Simulation summary

Crystal; Symmetry; Case; Functional; Remark; Result; experiment
brookite TiO2; Pbca; -0.8% biaxial strain in the (010) plane; PBE0; -; computed band gap 4.61 eV; unstrained TiO2 (brookite, Pbca): band gap 3.0 eV
CsCl-type LaHg; -; -; revPBE+D3(BJ); -; "density of states within about 0.2 eV of the Fermi level 1.395 states/eV per atom; mean Fermi velocity 3.342 10⁵ m/s; shear modulus (Hill average) 17.35 GPa; Young's modulus (Hill average) 47.02 GPa; elastic constant C11 63.66 GPa; elastic constant C12 49.44 GPa"; -
ordered In0.25Ga0.75Se; P3m1, #156; -; PBE+D3(BJ); without LO-TO splitting; top optical phonon 303 cm-1; -
stishovite (silicon(IV) oxide); -; +1.5% [100] uniaxial strain; BKS (force field); -; volume 7.7 Å³/atom; unstrained SiO2 (P42/mnm): volume 7.79 Å³/atom (diffraction)
Ag6BiSbO8; P2, #3; -; LDA; -; computed band gap 0.00 eV; -
lead bismuth tantalum oxide Pb2BiTaO6; P4/mmm, #123; -; LDA; -; density of states within about 0.2 eV of the Fermi level 0.216 states/eV per atom; -
Sr3Si2As4; C2/c; -; LAK; -; volume 27.9 Å³/atom; volume 26.78 Å³/atom (diffraction)
W-Ag compound W3Ag; Cmmm, #65; -; r²SCAN+rVV10; -; computed band gap 0.00 eV; -